Task: estimate the optB88-vdW result for PdGa (P213).
Answer: heat of formation -0.6 eV/atom
When PdGa (P213) is measured, the formation enthalpy is -143 kJ/mol (give or take 0.024, by high-temperature direct synthesis calorimetry).